Simulation summary

BaAg<sub>2</sub>SnSe<sub>4</sub> (space group I222), (001)-oriented surface, 4.3-Å-thick slab by PBEsol → calculated VBM–CBM gap 1.47 eV [lab value: bulk BaAg2SnSe4 (orthorhombic, I222): band gap = 1.42 eV]
wurtzite BP, (10-10)-oriented surface, 5.5-Å-thick slab by AM05 → calculated VBM–CBM gap 0.89 eV [lab value: bulk BP (F-43m): band gap = 2.1 eV]
ferroelectric LiNbO<sub>3</sub> by HSE06@PBE → calculated VBM–CBM gap 5.45 eV [lab value: optical gap = 3.78 eV (ferroelectric, direct, optical absorption)]
tetragonal HfO<sub>2</sub>, (100)-oriented surface, 10.8-Å-thick slab by r2SCAN → calculated VBM–CBM gap 4.36 eV [lab value: bulk HfO2 (monoclinic, P21/c): band gap = 5.7 eV]
ordered Sn<sub>0.2</sub>Ge<sub>0.8</sub> (space group C2/m) by r2SCAN → calculated VBM–CBM gap 0.00 eV
HgZnS2 (space group R3m), (11-20) surface, 7.9 Å film by AM05 → calculated VBM–CBM gap 1.74 eV
ordered Ge<sub>0.5</sub>Si<sub>0.5</sub>O<sub>2</sub> (space group Cmmm), (100)-oriented surface, 6.1-Å-thick slab by PBE+D3(BJ) → calculated VBM–CBM gap 3.14 eV
VWGe2Si2 (space group P4/mmm), (110) surface, 6.8 Å film by r2SCAN → calculated VBM–CBM gap 0.00 eV
3R-ZnIn<sub>2</sub>S<sub>4</sub> by r²SCAN+D3(BJ) → calculated VBM–CBM gap 0.59 eV [lab value: band gap = 2.86 eV (300 K, direct, allowed, optical)]
InI (space group Cmcm), (001) surface, 11.7 Å film by PBE → calculated VBM–CBM gap 1.78 eV
In2Al3As5 (space group Imm2), (100) surface, 8.3 Å film by PBE0@PBE → calculated VBM–CBM gap 2.39 eV
ordered In<sub>0.5</sub>Al<sub>0.5</sub>As (space group P-3m1), (10-10)-oriented surface, 13.3-Å-thick slab by WC → calculated VBM–CBM gap 0.00 eV
B<sub>2</sub>CTe (space group R3m), free-standing 2D crystal, 4 ML by LDA → calculated VBM–CBM gap 0.00 eV
InAlS<sub>3</sub> (space group Cm) by r2SCAN → calculated VBM–CBM gap 2.07 eV
Li<sub>3</sub>Al<sub>2</sub>GaO<sub>6</sub> (space group P31m), (10-10)-oriented surface, 9.3-Å-thick slab by HSE06@PBE → calculated VBM–CBM gap 3.70 eV
MgGeAs<sub>2</sub> (space group Pna2<sub>1</sub>), (010)-oriented surface, 4.2-Å-thick slab by HSE06@PBE → calculated VBM–CBM gap 1.95 eV
bcc K, (110)-oriented surface, 11.1-Å-thick slab by r2SCAN → calculated VBM–CBM gap 0.00 eV [lab value: bulk K (Im-3m): band gap = 0 eV (a metal, no gap)]
Ti<sub>2</sub>CoCu (space group P2<sub>1</sub>/m), (010)-oriented surface, 9.0-Å-thick slab by r2SCAN → calculated VBM–CBM gap 0.00 eV
TiMoN (space group Imma), (110)-oriented surface, 7.4-Å-thick slab by PBEsol → calculated VBM–CBM gap 0.00 eV
BaSi<sub>2</sub> (space group P6/mmm), (11-20)-oriented surface, 8.2-Å-thick slab by PBE → calculated VBM–CBM gap 0.00 eV [lab value: bulk BaSi2 (orthorhombic): band gap = 1.3 eV (polycrystal, resistivity vs temperature)]
TiO2 (space group Pnma) by GLLB-SC → calculated VBM–CBM gap 5.50 eV [lab value: TiO2 (phase not stated): band gap = 3.0 eV (bulk)]
ordered RbBr<sub>0.5</sub>I<sub>0.5</sub> (space group P4/mmm), (110)-oriented surface, 10.6-Å-thick slab by HSE06@PBE → calculated VBM–CBM gap 5.02 eV
BiSbI<sub>6</sub> (space group R3), free-standing 2D crystal, 2 ML by PBE+D3(BJ) → calculated VBM–CBM gap 2.21 eV
Pt<sub>2</sub>Ni (space group P-3m1), (0001)-oriented surface, 12.9-Å-thick slab by LDA → calculated VBM–CBM gap 0.00 eV
Al<sub>6</sub>P<sub>2</sub>As<sub>3</sub>Sb (space group Cm) by B3LYP → calculated VBM–CBM gap 2.19 eV
Y<sub>3</sub>ScIn<sub>4</sub>Al<sub>4</sub>N<sub>12</sub> (space group P3m1) by PBEsol → calculated VBM–CBM gap 1.51 eV
Ga<sub>2</sub>AsN (space group Cm), (010)-oriented surface, 10.7-Å-thick slab by HSE06@PBE → calculated VBM–CBM gap 2.07 eV
Ge<sub>3</sub>CSi<sub>12</sub> (space group I-4m2) by GFN1-xTB (tight binding) → calculated VBM–CBM gap 0.00 eV
HfZrO4 (space group Cmmm), (100) surface, 13.8 Å film by HSE06@PBE → calculated VBM–CBM gap 5.63 eV
PbSnBr<sub>4</sub> (space group C2/m) by HSE06@PBE → calculated VBM–CBM gap 2.84 eV
AgLiCl<sub>2</sub> (space group R-3m), (10-10)-oriented surface, 6.5-Å-thick slab by HSE06@PBE → calculated VBM–CBM gap 2.73 eV
LuAl3O6 (space group Cm) by HSE06@PBE → calculated VBM–CBM gap 5.87 eV